Calculated properties

According to mBEEF, hexagonal vanadium diboride has an electronic DOS in a window of about ±0.2 eV centered on the Fermi energy of 0.383 states/eV per atom and a mean magnitude of the group velocity on the Fermi surface of 5.009 10⁵ m/s.
Experimentally, AlNi2Ti (Fm-3m) has a band gap of 0 eV (Heusler, a metal, no gap). At the MS-B86bl level, cubic AlNi2Ti (space group Fm-3m, no. 225) shows a calculated energy gap of 0.00 eV.
At the MACE-MPA-0 (machine-learned potential) level, cubic AlMoNiTa (space group F-43m, no. 216) shows a ΔH_f of -0.12 eV per atom.
At the vdW-DF2 level, the point defect V_Zn^{×} in tetragonal Ni9TiZn2 (space group P4/mmm, no. 123) (48-atom cell) (remark: doubtful) shows a total magnetization of the cell of 9.768 μ_B.
In experiments on NiB (Cmcm), the volume is 8.02 Å³/atom (diffraction). According to optPBE-vdW, orthorhombic NiB (nickel monoboride) (space group Pnma, no. 62) has an average volume per atom of 8.2 Å³ per atom.
At the PBEsol level, the point defect La_i^{×} in rhombohedral La6O12Sn (space group R-3, no. 148) (38-atom cell, from the pure elements) shows an energy of formation of -7.52 eV.
At the r2SCAN level, the trigonal BeSeTe2Zn2(11-20) surface (space group P3m1, no. 156) (8.2 Å film) shows an ionization energy of 5.71 eV.
At the SevenNet-l3i5 (machine-learned potential) level, rhombohedral Co5Cu2 (space group R-3m, no. 166) shows an average volume per atom of 11.2 Å³ per atom.
According to r2SCAN+SOC, the (010) surface of TaNb2Mo3 (space group Amm2) (8.0 Å film) (remark: doubtful: it includes the strain energy of another functional's geometry) has a surface energy of 3.19 J/m².
At the PBEsol level, the point defect Br_O in rhombohedral BTO (space group R3m, no. 160) (1 in 21) shows a substitutional energy of 4.65 eV.
At the v2-sregTM level, the orthorhombic AgAu(110) surface (space group Pmma, no. 51) (12.2 Å film) shows a workfunction of 4.65 eV.
At the PET-OMat-S (machine-learned potential) level, W2Mo4C5Si (space group P3m1) shows a Hill-averaged shear modulus G_H of 193.1 GPa, a VRH Young's modulus of 481.1 GPa, a single-crystal elastic constant C11 of 538.3 GPa, a single-crystal elastic constant C12 of 192.1 GPa, a single-crystal elastic constant C13 of 179.7 GPa and a single-crystal elastic constant C33 of 666.4 GPa.